Simulation summary

With DD-RSH-CAM, we obtain for tetragonal VY$_{2}$AsO$_{8}$ in No. 119 a calculated direct gap E$_{g}$,dir of 6.971 eV.

Calculations on hexagonal Al$_{2}$CuAgO$_{4}$ in No. 187 ((0001) plane strained biaxially by -0.5%) with hybrid DFT (HSE06) yield a calculated direct gap E$_{g}$,dir of 3.569 eV.

Calculations on rhombohedral Zn$_{4}$MgSe$_{2}$Te$_{3}$ in No. 160 (constrained to the MgCd$_{4}$Se$_{2}$Te$_{3}$ lattice) with DFT (PBEsol) yield a calculated direct gap E$_{g}$,dir of 0.168 eV.

Calculations on monoclinic Al$_{2}$PSb in No. 8 (constrained to the Ga$_{2}$PSb lattice) with r2SCAN+D3(BJ) yield a calculated direct gap E$_{g}$,dir of 1.146 eV.

With hybrid DFT (HSE06), we obtain for orthorhombic Ga$_{3}$Al$_{2}$N$_{5}$ in No. 44 a calculated direct gap E$_{g}$,dir of 3.897 eV. Experiment gives Al0.4Ga0.6N (alloy, wurtzite, P63mc) a band gap of 4.22 eV (film, 295 K, optical transmission).

With hybrid DFT (HSE06), we obtain for orthorhombic AlIn$_{3}$Sb$_{4}$ in No. 25 a calculated direct gap E$_{g}$,dir of 0.701 eV.

Calculations on monoclinic InGeS$_{3}$ in No. 12 ((001) plane strained biaxially by -3%) with HISS yield a calculated direct gap E$_{g}$,dir of 2.702 eV.

Calculations on orthorhombic ZnNa$_{2}$SiS$_{2}$Se$_{2}$ in No. 42 ((010) plane strained biaxially by +1.2%) with SCAN0 yield a calculated direct gap E$_{g}$,dir of 3.461 eV.

Calculations on rhombohedral Hg$_{4}$MgS$_{5}$ in No. 160 with hybrid DFT (HSE06) yield a calculated direct gap E$_{g}$,dir of 0.792 eV and a m$_{h}$* (harmonic average over directions) of 0.230 m₀.

Calculations on trigonal Ga$_{6}$P$_{2}$AsSb$_{3}$ in No. 156 with HISS+SOC yield a calculated direct gap E$_{g}$,dir of 0.211 eV.

With DD-RSH-CAM, we obtain for rhombohedral WCd$_{2}$MgO$_{6}$ in No. 146 (under an applied pressure of 7.5 GPa) a calculated direct gap E$_{g}$,dir of 5.202 eV.

With HSEsol, we obtain for tetragonal Bi$_{3}$S$_{3}$O$_{2}$ in No. 139 a calculated direct gap E$_{g}$,dir of 0.772 eV.

Calculations on monoclinic BeHgS$_{2}$ in No. 8 with r2SCAN+rVV10 yield a calculated direct gap E$_{g}$,dir of 1.476 eV.

With r2SCAN+SOC, we obtain for MgCdSe2 in P-4m2 (-3.6% biaxial strain in the (001) plane) a calculated direct gap E$_{g}$,dir of 1.898 eV.

Calculations on MgCd2Hg2S5 in R3m with hybrid DFT (HSE06) yield a calculated direct gap E$_{g}$,dir of 1.430 eV.

Calculations on trigonal PtLaAsO$_{6}$ in No. 149 with QSGW yield a calculated direct gap E$_{g}$,dir of 5.582 eV.

Calculations on rocksalt sodium fluoride ((111) plane strained biaxially by +1.5%) with HSEsol yield a calculated direct gap E$_{g}$,dir of 8.391 eV. Experimentally, unstrained NaF (NaCl structure, Fm-3m) has a band gap of 11.6 eV.

With DFT (LDA), we obtain for monoclinic HgAg$_{2}$SiSTe$_{3}$ in No. 8 a calculated direct gap E$_{g}$,dir of 0.220 eV.

Calculations on rhombohedral PbCaLi$_{2}$Br$_{6}$ in No. 146 with TASK yield a calculated direct gap E$_{g}$,dir of 5.374 eV.

Calculations on tetragonal AgKC$_{2}$ in No. 123 with DFT (PBEsol) yield a calculated direct gap E$_{g}$,dir of 2.468 eV.

With DFT (r2SCAN), we obtain for CdZnSSe in P3m1 (-2.4% biaxial strain in the (0001) plane) a calculated direct gap E$_{g}$,dir of 1.590 eV. Measurements on Cd0.5Zn0.5S0.5Se0.5 (wurtzite, P63mc) find a band gap of 2.45 eV (film, 300 K, optical transmission).

Calculations on rhombohedral PtSe$_{2}$ (platinum diselenide) in No. 166 (under an applied pressure of 1 GPa) with HSE06+D3(BJ) (remark: doubtful: the gap is so narrow that the bands may be crossed or inverted) yield a calculated direct gap E$_{g}$,dir of 1.161 eV.

Calculations on cubic RbCsO in No. 216 with DFT (PBEsol) yield a calculated direct gap E$_{g}$,dir of 2.237 eV.

Calculations on cubic In$_{4}$ZnMgO$_{8}$ in No. 216 (under uniaxial strain of -2.25% in the [111] direction) with optPBE-vdW yield a calculated direct gap E$_{g}$,dir of 1.758 eV.

With DFT (PBEsol), we obtain for monoclinic BiYLi$_{2}$Te$_{4}$ in No. 10 a calculated direct gap E$_{g}$,dir of 1.400 eV.

With GLLB-SC, we obtain for orthorhombic ZnHgCdS$_{3}$ in No. 25 a calculated direct gap E$_{g}$,dir of 1.597 eV.

With HISS, we obtain for orthorhombic LuSBr in No. 59 (constrained to the TbSBr lattice) a calculated direct gap E$_{g}$,dir of 4.498 eV.

Calculations on monoclinic PbSnAg$_{2}$Br$_{6}$ in No. 8 ((001) plane strained biaxially by +2%) with hybrid DFT (HSE06) yield a calculated direct gap E$_{g}$,dir of 3.716 eV.

Calculations on hexagonal GeSb4Te7 in P-3m1 (+1.5% uniaxial strain along [11-20], other dimensions held) with hybrid DFT (HSE06) yield a calculated direct gap E$_{g}$,dir of 0.537 eV.

With hybrid DFT (HSE06), we obtain for Ga4SnSb2S in I-42m (on the lattice of Ga4SnSb2Se) a calculated direct gap E$_{g}$,dir of 0.455 eV.

With AM05, we obtain for c-boron arsenide a calculated direct gap E$_{g}$,dir of 3.231 eV. In experiments on it, the smallest direct gap is 4.12 eV (zinc blende, 300 K, spectroscopic ellipsometry).

With DFT (LDA), we obtain for tetragonal LiO (lithium peroxide) in No. 136 (under an applied pressure of 3 GPa) a calculated direct gap E$_{g}$,dir of 3.504 eV. In the lab, LiO (P63/mmc) at ambient pressure shows an optical gap of 3.0 eV (powder, 295 K, UV/Vis diffuse reflectance).